DFT results

| compound | space group | case | method | remark | formation enthalpy [eV per atom] | expt. |
|---|---|---|---|---|---|---|
| PbSn3Se2Te2 | Fmm2, no. 42 | - | PET-OMat-S (machine-learned potential) | - | -0.37 | - |
| RhPd3La4 | Cm, no. 8 | Cc-ordered | r2SCAN | - | -0.85 | - |
| Zr4Pt2NiPd | P1 | P1 order with 67% unlike pairs | PET-OMat-S (machine-learned potential) | - | -0.85 | - |
| Rb2GeBr4 | I4/mmm | - | PET-MAD-S 1.6 (machine-learned potential) | - | -1.52 | - |
| Al4Nb3 | Immm, no. 71 | - | PBEsol | - | -0.24 | - |
| CrSeO6 | P4/mmm, no. 123 | - | PBEsol | - | -0.68 | - |
| In3Ga3As4Sb2 | P3m1, no. 156 | - | SCAN+rVV10 | - | -0.19 | - |
| C3Ge12Si | R3m, no. 160 | - | PET-MAD-S 1.6 (machine-learned potential) | - | 0.44 | - |
| LaSb2 | P4/nmm | - | PBEsol | - | -0.80 | LaSb2 (Cmce): formation enthalpy -276 kJ/mol, or -0.954 eV/atom (300 K, direct-reaction isoperibol calorimetry) |
| GaCo3 | Fm-3m, no. 225 | - | OFR2 | - | -0.11 | - |
| Ta2CN | P3m1 | - | revTPSS | doubtful: it includes the strain energy of another functional's geometry | -0.31 | - |
| Mo2W2TiTa | I4/mmm, no. 139 | - | LDA | - | -0.15 | - |